SSeSn (space group #115)
functional: LDA
remark: doubtful: the gap is so narrow that the bands may be crossed or inverted
calculated smallest direct gap: 0.094 eV

beta-iron disilicide, (100) plane strained biaxially by +3%, remaining dimensions unchanged
functional: PBEsol0
calculated smallest direct gap: 2.337 eV
energy relative to the unstrained cell: 35.68 meV/atom
mean in-plane stress, positive in tension: 14.99 GPa
observed: unstrained FeSi2 (Cmce): smallest direct gap 0.83 eV

CaOF (space group C2/m), +1.2% biaxial strain in the (001) plane
functional: B3LYP
calculated smallest direct gap: 6.555 eV

Pb4Se5Sn2Te (space group #156), 6 GPa
functional: r2SCAN
remark: doubtful: the gap is so narrow that the bands may be crossed or inverted
calculated smallest direct gap: 0.039 eV

KCdCl2Br (space group P4/mmm)
functional: TASK
calculated smallest direct gap: 3.664 eV

tetragonal silver gallium sulfide, +2% [100] uniaxial strain
functional: r2SCAN
calculated smallest direct gap: 1.543 eV
observed: unstrained AgGaS2 (I-42d): band gap 2.7 eV (77 K, photoluminescence excitation)

Al2S2Se3Zn2 (space group #164)
functional: DD-RSH-CAM
calculated smallest direct gap: 2.102 eV

stannite-type Cu2HgSnTe4
functional: HSE12s
calculated smallest direct gap: 0.450 eV